## orthorhombic Mg2WO5 (space group Cmcm, no. 63)
r2SCAN results
bulk modulus: 133 GPa

## CdCl2-type MnCl2
r2SCAN+U+rVV10 results
gap slope with pressure: -67.0 meV/GPa
calculated gap slope with log volume: 1.41 eV
calculated least direct gap slope with log volume: 1.32 eV
log moment slope with log volume: 0.01
hydrostatic bulk modulus: 21.1 GPa
lab value: bulk modulus = 17.8 GPa

## tetragonal VSn (space group I4/mmm, no. 139)
r2SCAN results
remark: metallic, and in good metals electrons carry most of the heat
electronic thermal conductivity by Wiedemann Franz at 300 K: 13 W/(m K)
bulk over shear modulus: 1.46
longitudinal sound speed: 4.82 km/s
transverse sound speed: 2.88 km/s
mean sound speed: 3.19 km/s
Debye temperature: 352 K
minimum lattice thermal conductivity: 0.81 W/(m K)

## monoclinic ordered Rb0.5K0.5CoSe2 (space group C2, no. 5)
r2SCAN+rVV10 results
magnetic moment: 0.0 μB per atom

## TlNO3-II (space group P31, no. 144)
r2SCAN results
hole mass (in the ab plane): 28 m_e
hole mass (along c): 9.8 m_e

## monoclinic NH4V(NH3)O(PO4) (space group P21, no. 4)
r2SCAN+U+rVV10 results
nearest neighbours (N–H): 1.02 Å
nearest neighbours (P–O): 1.52 Å
nearest neighbours (V–O): 1.60 Å

## Pd8Ga2Sn (space group C2/m)
r2SCAN results
states at the Fermi level: 0.36 per eV per atom

## monoclinic La7Rh5 (space group C2/m, no. 12)
r2SCAN results
unscreened plasma energy of free electrons: 2.77 eV
least unscreened plasma energy over polarisations: 2.62 eV
lowest plasmon: 10.59 eV
sunlight absorbed by an opaque piece: 45 %
daylight through a 10 nm film: 22 %
width of hyperbolic range: 0.00 eV

## tetragonal NaGdPd2F8 (space group I422, no. 97)
r2SCAN results
electron density of states mass: 2.3 m_e
effective density of conduction states at 300 K: 9e+19 per cm³
distance to the next conduction band of its spin: 0.37 eV
distance to the conduction bottom of the other spin: 0.05 eV
hole mass: 16 m_e
hole density of states mass: 16 m_e

## orthorhombic LiMnS2 (space group Pnnm, no. 58)
r2SCAN results
volume: 16 Å³ per atom

## K5CuAs2 (space group P63/mmc)
r2SCAN+rVV10 shifted to the HSE06 gap results
calculated onset above band gap: 0.65 eV
onset of direct absorption at 10 per μm: 2.19 eV
direct absorption at 589 nm: 7.9 per μm
efficiency of an ideal solar cell 0.5 μm thick by direct absorption: 18.4 %

## Rb2TbBiSe4 (space group P2/m)
HSE06 results
remark: 4f levels left out
calculated band gap: 2.4 eV

## DyErO2Te (space group P21/m)
r2SCAN results
electron mass (at 11° from [10−1]): 0.41 m_e
electron mass (along b): 0.78 m_e
electron mass (at 18° from [101]): 0.96 m_e

## Y2InAs (space group Cmcm)
r2SCAN+rVV10 results
interband ε2 (3 eV): 11
interband ε2 (5 eV): 8.5

## PdAlO2 (space group R-3m)
r2SCAN results
field gradient Vzz (Al): 0.95 ×10²¹ V/m²
field gradient's asymmetry (Al): 0.00
quadrupole coupling size (Al): 3.36 MHz
highest NQR line (Al): 1.01 MHz
field gradient Vzz (O): 5.72 ×10²¹ V/m²
field gradient's asymmetry (O): 0.00

## tetragonal Ca2Zn4InGe3 (space group P-4m2, no. 115)
r2SCAN results
shear modulus: 32.3 GPa
Young's modulus: 83.2 GPa
Poisson ratio: 0.29
density: 5.64 g/cm³
hydrostatic bulk modulus: 65.6 GPa
universal anisotropy index: 0.26

## VPd2Pt5 (space group Pbam)
r2SCAN results
resistivity times mean free path along worst axis: 16.7 ×10⁻¹⁶ Ω m²
spin polarisation of current: 7 %

## orthorhombic Sc2Cu2Ge3 (space group Cmcm, no. 63)
r2SCAN results
interband ε2 (3 eV): 18
interband ε2 (5 eV): 9.4

## orthorhombic ordered Ta0.5Nb0.5NiB (space group Amm2, no. 38)
r2SCAN results
reflectance (450 nm): 52 %
reflectance (550 nm): 54 %
reflectance (633 nm): 55 %
reflectance (650 nm): 55 %

## tetragonal LaFeCuSi2 (space group I-4m2, no. 119)
r2SCAN results
electrons per atom (filled shells, La 5d): 2.4
band centre from the Fermi level (filled shells, La 5d): -2.72 eV
electrons per atom (filled shells, La 4f): 0.2
band centre from the Fermi level (filled shells, La 4f): -2.07 eV
electrons per atom (filled shells, Fe 3d): 6.8
band centre from the Fermi level (filled shells, Fe 3d): -2.39 eV

## rhombohedral BaTa2O3(PO4)2 (space group R-3m, no. 166)
r2SCAN shifted to the HSE06 gap results
refractive index at 589 nm (across c): 1.85
refractive index at 589 nm (along c): 1.83

## tetragonal Pt15Zn4Sn (space group P4/mmm, no. 123)
r2SCAN results
interband ε2 (3 eV): 14
interband ε2 (5 eV): 6.0

## tetragonal V5WAl2 (space group P-4m2, no. 115)
r2SCAN results
states at Fermi level with spin-orbit coupling: 1.12 per eV per atom
cohesive energy with spin-orbit coupling: 4.91 eV/atom

## tetragonal In2AlSb3 (space group I-4m2, no. 119)
r2SCAN+rVV10 results
bulk over shear modulus: 1.97
longitudinal sound speed: 3.98 km/s
transverse sound speed: 2.19 km/s
mean sound speed: 2.44 km/s
Debye temperature: 227 K
minimum lattice thermal conductivity: 0.45 W/(m K)

## monoclinic C6H8CuIN2 (space group P21/c, no. 14)
r2SCAN+rVV10 results
electrons per atom (filled shells, N 2p): 3.2
band centre from the valence band top (filled shells, N 2p): -5.56 eV
electrons per atom (filled shells, H 1s): 0.6
band centre from the valence band top (filled shells, H 1s): -6.68 eV
electrons per atom (filled shells, Cu 3d): 9.8
band centre from the valence band top (filled shells, Cu 3d): -1.61 eV

## trigonal CaBiTaO6 (space group P-31c, no. 163)
r2SCAN results
field gradient Vzz (O): 7.78 ×10²¹ V/m²
field gradient's asymmetry (O): 0.34
quadrupole coupling size (O): 4.82 MHz
highest NQR line (O): 1.41 MHz

## TlBaPuCl6 (space group P-31c)
r2SCAN+rVV10 results
nearest neighbours (Pu–Cl): 2.72 Å
nearest neighbours (Ba–Cl): 3.07 Å
nearest neighbours (Tl–Cl): 3.17 Å

## tetragonal CrFeRh6 (space group P4/mmm, no. 123)
r2SCAN results
unscreened plasma energy of free electrons: 5.49 eV
least unscreened plasma energy over polarisations: 5.17 eV
lowest plasmon: 9.08 eV
plasmonic quality −ε1/ε2 at 633 nm: 0.63
sunlight absorbed by an opaque piece: 24 %
daylight through a 10 nm film: 11 %

## rhombohedral SrNi4O8 (space group R-3m, no. 166)
r2SCAN+U results
electron mass (in the ab plane): 2.0 m_e
electron mass (along c): 15 m_e

## Zr2Ga (space group I4/mcm)
r2SCAN results
volume: 20 Å³ per atom
lab value: volume = 20.39 Å³/atom (diffraction)

## orthorhombic LiTlTiO3 (space group Cmcm, no. 63)
r2SCAN results
electrons per atom (filled shells, Tl 6s): 1.8
band centre from the valence band top (filled shells, Tl 6s): -3.45 eV
electrons per atom (filled shells, Tl 6p): 0.6
band centre from the valence band top (filled shells, Tl 6p): -3.35 eV
electrons per atom (filled shells, Ti 3d): 2.1
band centre from the valence band top (filled shells, Ti 3d): -3.47 eV

## monoclinic RbHoSiSe4 (space group P21/m, no. 11)
r2SCAN+rVV10 results
distance to the next valence band: 0.29 eV